DFT results

NaCl-type ScS by r2SCAN -> volume 17.8 Å³ per atom [experiment: volume 17.23 Å³/atom (diffraction)]
Li6NI3 (I4/m, no. 87) by PET-OMat-S (machine-learned potential) -> volume 21.7 Å³ per atom
HfTiO4 (Pc), +1.5% uniaxial strain along [001] by r2SCAN -> volume 10.8 Å³ per atom
SnBiSbS4 (R3m, no. 160) by r²SCAN+rVV10 -> volume 24.8 Å³ per atom
AgAu2Ga (F-43m, no. 216) by PET-MAD-S 1.6 (machine-learned potential) -> volume 17.3 Å³ per atom
MgSnP2 (R3m) by PBE+D3(BJ) -> volume 24.7 Å³ per atom
SnHfGe2 (R3m) by vdW-DF2 -> volume 31.8 Å³ per atom
Mg5CdO6 (C2/m, no. 12), ε_biax = -0.75% in the (001) plane by PET-MAD-S 1.6 (machine-learned potential) -> volume 9.8 Å³ per atom